First-principles data

Task: estimate the HSE06 result for cubic CdHg3S4 in P-43m, cubic.
Answer: C44 27.27 GPa, Voigt-Reuss-Hill Poisson ratio ν_VRH 0.361, longitudinal wave speed cL in a polycrystal 3.518 km/s, S-wave velocity of the polycrystalline material 1.642 km/s and ΘD (elastic) 186.2 K

Task: estimate the EAM (force field) result for Co4Pd5 in I4/mmm.
Answer: C44 91.35 GPa, Voigt-Reuss-Hill Poisson ratio ν_VRH 0.355, longitudinal wave speed cL in a polycrystal 5.122 km/s, S-wave velocity of the polycrystalline material 2.426 km/s and ΘD (elastic) 342.5 K

Task: estimate the PET-MAD-S 1.6 (machine-learned potential) result for tetragonal C4Nb4Zr in I4/m, tetragonal.
Answer: C44 110.5 GPa, Voigt-Reuss-Hill Poisson ratio ν_VRH 0.239, longitudinal wave speed cL in a polycrystal 7.251 km/s, S-wave velocity of the polycrystalline material 4.244 km/s and ΘD (elastic) 599.3 K

Q: What does r²SCAN give for cubic Fe2GeHf in Fm-3m, cubic?
A: The C44 is 123.2 GPa, the Voigt-Reuss-Hill Poisson ratio ν_VRH is 0.257, the longitudinal wave speed cL in a polycrystal is 5.798 km/s, the S-wave velocity of the polycrystalline material is 3.314 km/s and the ΘD (elastic) is 466.2 K.

Task: estimate the PET-OMat-S (machine-learned potential) result for Ni2Cu2Al3 in I4mm.
Answer: C44 103.9 GPa and Voigt-Reuss-Hill Poisson ratio ν_VRH 0.339

Task: estimate the PET-OMAD-S (machine-learned potential) result for trigonal Al2B2NP3 in P3m1, trigonal.
Answer: C44 72.27 GPa, Voigt-Reuss-Hill Poisson ratio ν_VRH 0.258, hardness (Vickers, empirical estimate) 11.59 GPa, longitudinal wave speed cL in a polycrystal 9.027 km/s, S-wave velocity of the polycrystalline material 5.156 km/s and ΘD (elastic) 723.2 K

Task: estimate the EAM (force field) result for Co3AgCu2 in P3m1.
Answer: C44 38.91 GPa, Voigt-Reuss-Hill Poisson ratio ν_VRH 0.358, longitudinal wave speed cL in a polycrystal 4.688 km/s, S-wave velocity of the polycrystalline material 2.207 km/s and ΘD (elastic) 318.1 K

Q: What does PET-MAD-S 1.6 (machine-learned potential) give for Pt4Cu3 in I4/mmm (on the lattice of Au4Cu3) (remark: doubtful: it relaxed to a cell whose proportions differ from the given one's by over 8%)?
A: The C44 is 59.33 GPa, the Voigt-Reuss-Hill Poisson ratio ν_VRH is 0.335, the longitudinal wave speed cL in a polycrystal is 3.432 km/s, the S-wave velocity of the polycrystalline material is 1.708 km/s and the ΘD (elastic) is 230.8 K.

Task: estimate the SevenNet-0 (machine-learned potential) result for tetragonal AlBi3Ni12 in P4/mmm, tetragonal.
Answer: C44 52.33 GPa, Voigt-Reuss-Hill Poisson ratio ν_VRH 0.348, longitudinal wave speed cL in a polycrystal 4.422 km/s, S-wave velocity of the polycrystalline material 2.135 km/s and ΘD (elastic) 302.0 K

Q: What does PET-OMat-S (machine-learned potential) give for hexagonal Au3Ga2Sr in P6/mmm, hexagonal?
A: The C44 is 22.23 GPa, the Voigt-Reuss-Hill Poisson ratio ν_VRH is 0.359, the longitudinal wave speed cL in a polycrystal is 3.078 km/s, the S-wave velocity of the polycrystalline material is 1.443 km/s and the ΘD (elastic) is 174.8 K.

Q: What does MACE-MPA-0 (machine-learned potential) give for rhombohedral CsErSe2 in R-3m, rhombohedral?
A: The C44 is 21.38 GPa, the Voigt-Reuss-Hill Poisson ratio ν_VRH is 0.230, the longitudinal wave speed cL in a polycrystal is 3.339 km/s, the S-wave velocity of the polycrystalline material is 1.977 km/s and the ΘD (elastic) is 203.9 K.

Q: What does GGA-PBEsol give for cubic GaLiNiRh in F-43m, cubic?
A: The C44 is 92.03 GPa, the Voigt-Reuss-Hill Poisson ratio ν_VRH is 0.304, the longitudinal wave speed cL in a polycrystal is 5.498 km/s, the S-wave velocity of the polycrystalline material is 2.917 km/s and the ΘD (elastic) is 423.8 K.

Task: estimate the MACE-MPA-0 (machine-learned potential) result for trigonal C2CsPtRb in P3m1, trigonal.
Answer: C44 3.07 GPa and Voigt-Reuss-Hill Poisson ratio ν_VRH 0.332

Task: estimate the MACE-MPA-0 (machine-learned potential) result for rhombohedral BiGaO6Zn2 in R3, rhombohedral.
Answer: C44 50.53 GPa, Voigt-Reuss-Hill Poisson ratio ν_VRH 0.340, longitudinal wave speed cL in a polycrystal 5.770 km/s, S-wave velocity of the polycrystalline material 2.839 km/s and ΘD (elastic) 419.8 K

Task: estimate the Stillinger-Weber (force field) result for wurtzite mercury telluride.
Answer: C44 13.02 GPa, Voigt-Reuss-Hill Poisson ratio ν_VRH 0.347, longitudinal wave speed cL in a polycrystal 2.759 km/s, S-wave velocity of the polycrystalline material 1.336 km/s and ΘD (elastic) 138.4 K
In the lab, HgTe (F-43m) shows a Poisson's ratio of 0.344 (isotropic average of measured elastic constants) and a longitudinal speed of sound of 2.76 km/s (298 K). In the lab, HgTe (sphalerite, F-43m) shows a Debye temperature of 144 K (0 K).

Task: estimate the GFN1-xTB (tight binding) result for tetragonal indium nitride (InN) in P42/mnm, tetragonal.
Answer: C44 21.86 GPa, Voigt-Reuss-Hill Poisson ratio ν_VRH 0.342, hardness (Vickers, empirical estimate) 3.562 GPa, longitudinal wave speed cL in a polycrystal 4.109 km/s, S-wave velocity of the polycrystalline material 2.013 km/s and ΘD (elastic) 255.1 K
Experimentally, InN (P63mc) has a nanoindentation hardness of 8.8 GPa (295 K, nanoindentation on the basal faces). Experimentally, InN (wurtzite, P63mc) has a Debye temperature of 660 K (calorimetric, calorimetry).